DFT results

O2PbSeZr (P4/mmm, No. 123), external pressure of 10 GPa
functional: PBE
remark: without LO-TO splitting
top zone-centre optical mode: 471 cm-1

AlCu2Mo (P4/mmm, No. 123)
functional: MACE-MPA-0 (machine-learned potential)
remark: without LO-TO splitting
top zone-centre optical mode: 276 cm-1

InGaBi2 (P3m1)
functional: PBEsol
remark: without LO-TO splitting
top zone-centre optical mode: 174 cm-1

BrPSr (I4mm, No. 107)
functional: MACE-MPA-0 (machine-learned potential)
remark: without LO-TO splitting
top zone-centre optical mode: 330 cm-1

NdRh3C (Pm-3m)
functional: PBEsol
remark: without LO-TO splitting
top zone-centre optical mode: 368 cm-1

AsPO5 (Cc)
functional: MACE-MPA-0 (machine-learned potential)
remark: without LO-TO splitting
top zone-centre optical mode: 1243 cm-1

MgO2Zn (R3m, No. 160)
functional: AM05
remark: without LO-TO splitting
top zone-centre optical mode: 548 cm-1

Cd2SeTe (P-4m2, No. 115), +1% biaxial strain parallel to (001)
functional: PBEsol
remark: without LO-TO splitting
top zone-centre optical mode: 168 cm-1

tungsten mononitride (P6_3mc, No. 186)
functional: SevenNet-l3i5 (machine-learned potential)
remark: without LO-TO splitting
top zone-centre optical mode: 701 cm-1

Bi2Te3 (R-3m), +1.6% biaxial strain in the (0001) plane
functional: PET-OMAD-S+D3(BJ) (machine-learned potential)
remark: without LO-TO splitting
top zone-centre optical mode: 135 cm-1
measured: unstrained Bi2Te3 (rhombohedral tetradymite-type, R-3m): highest zone-centre phonon 138.7 cm⁻¹ (single crystal, 15 K, polarized Raman)

Al2NiRu (P4/mmm, No. 123), +1.6% [001] uniaxial strain, lateral dimensions fixed
functional: PET-OMat-S (machine-learned potential)
remark: without LO-TO splitting
top zone-centre optical mode: 359 cm-1

PtS2, sheet
functional: PBEsol
remark: without LO-TO splitting
top zone-centre optical mode: 335 cm-1

CuAu-ordered AlGaN2
functional: PBEsol
remark: without LO-TO splitting
top zone-centre optical mode: 687 cm-1

GeSi11 (Cm, No. 8)
functional: GFN1-xTB (tight binding)
remark: without LO-TO splitting
top zone-centre optical mode: 442 cm-1

AlBi2Ga (P-4m2, No. 115), at the lattice parameters of GaAlSb2
functional: PBE+D3(BJ)
remark: without LO-TO splitting
top zone-centre optical mode: 323 cm-1

purple plague (AuAl2) (Fm-3m)
functional: PET-OMAD-S (machine-learned potential)
remark: without LO-TO splitting
top zone-centre optical mode: 260 cm-1